Calculated properties

[r2SCAN meta-GGA] WAs2 (space group Cmc21), -0.5% uniaxial strain along [001]: volume = 17.1 Å³ per atom
[rev-vdW-DF2] WS2 (space group P-6m2), -0.75% biaxial strain in the (0001) plane: volume = 18.3 Å³ per atom [lab value: unstrained WS2 (R3m): volume 17.74 Å³/atom (diffraction)]
[SevenNet-l3i5+D3(BJ) (machine-learned potential)] Mg2SnTe4 (space group I-42m) (remark: doubtful: it relaxed to a cell whose proportions differ from the given one's by over 8%): volume = 33.3 Å³ per atom
[r2SCAN+D3(BJ)] tetragonal Al3PAs2 (space group I-4m2, tetragonal): volume = 21.8 Å³ per atom
[vdW-DF-cx] Ta7Ru (space group I4/mmm): volume = 17.1 Å³ per atom
[DFT (PBEsol)] orthorhombic CZGeS (space group Aem2, orthorhombic): volume = 18.2 Å³ per atom
[HSE06 hybrid DFT] Ta3NbW2C3 (space group P3m1): volume = 13.3 Å³ per atom
[DFT (PBEsol)] orthorhombic AgCuCoSn (space group Pmmm, orthorhombic): volume = 14.5 Å³ per atom